Q: What does optB88-vdW give for In2Ga3BSb6 in Pmm2?
A: The average volume per atom is 30.5 A^3/atom.

Task: estimate the r2SCAN result for Ga2Te5 in I4/m (+1.2% uniaxial strain along [001]).
Answer: calculated smallest direct gap 1.340 eV
Measurements on Ga2Te5 (I4/m) find a smallest direct gap of 1.36 eV (film, optical absorption corrected for scattering).